First-principles data

We ran DFT (LDA) on a 2D form of 6H-cadmium iodide (P-3m1, #164) (1 ML) and found that its valence band maximum below the vacuum level is 6.30 eV.
We ran MS2 on rock-salt indium nitride and found that its atomic volume is 12.6 A^3/atom. When InN (P63mc) is measured, the volume is 15.39 Å³/atom (diffraction).
We ran r2SCAN+rVV10 on a (100)-oriented slab of titanium monosilicide (TiSi) (with a thickness of about 7 Å) and found that its average DOS within approximately ±0.2 eV of the Fermi level is 0.594 states/eV per atom.
When vanadium on the Ge site (4-fold site) in cubic spinel germanium nitride (1 of 12 replaced) is calculated with DFT (LDA), the total magnetization of the cell is 0.911 μB and the largest atomic spin magnetic moment is 0.767 μB.
We ran DFT (PBE) on the (110) surface of VNiSi (F-43m) (7.8 Å film) and found that its WF is 4.76 eV.
When the (10-11) facet of SrZn2Sb2 (P-3m1, #164) (film 10.4 angstroms in thickness) is calculated with DFT (PBEsol), the computed energy gap is 0.28 eV. Experimentally, bulk SrZn2Sb2 (P-3m1) has a band gap of 0.27 eV (polycrystal, thermal gap from the Seebeck maximum).
We ran DFT (LDA) on ordered Hf0.25Zr0.75 (P63/mmc, #194) and found that its computed energy gap is 0.00 eV.
We ran HSE06@PBE on Ba2OI2 (Ibam, #72) and found that its computed energy gap is 4.31 eV.